DFT results

DFT (r2SCAN) run on Cu6NiS7 (space group P3m1) finished: volume = 17 A^3/atom
DFT (r2SCAN) run on CaSc2O4 (space group Cmcm) finished: volume = 12 A^3/atom; vs experiment: CaSc2O4 (Pnma): volume 11.80 Å³/atom (diffraction)
DFT (r2SCAN) run on Pt3Ga (space group I4/mmm) finished: volume = 15 A^3/atom; vs experiment: Pt3Ga (P4/mbm): volume 14.76 Å³/atom (diffraction)
DFT (r2SCAN) run on NiTe2 (space group Pa-3) finished: volume = 22 A^3/atom; vs experiment: NiTe2 (P-3m1): volume 22.94 Å³/atom (diffraction)
DFT (PBE) run on Cu3CdMn4O12 (space group Im-3) finished: volume = 10 A^3/atom
DFT (r2SCAN) run on MnCuAl2 (space group P4/mmm) finished: volume = 13 A^3/atom
DFT (r2SCAN) run on LuBiF6 (space group P-6) finished: volume = 14 A^3/atom
DFT (r2SCAN) run on BaThS6 (space group Pm-3) finished: volume = 22 A^3/atom
HSEsol run on KZnAs (space group P-6m2) finished: volume = 26 A^3/atom; vs experiment: KZnAs (P63/mmc): volume 26.43 Å³/atom (diffraction)
DFT (r2SCAN) run on Li5Sn2 (space group R-3m) finished: volume = 18 A^3/atom; vs experiment: volume 18.37 Å³/atom (diffraction)
DFT (r2SCAN) run on FeSnGe (space group P4/mbm) finished: volume = 17 A^3/atom
DFT (r2SCAN) run on Ba2PdF6 (space group Cmce) finished: volume = 18 A^3/atom; vs experiment: volume 18.02 Å³/atom (diffraction)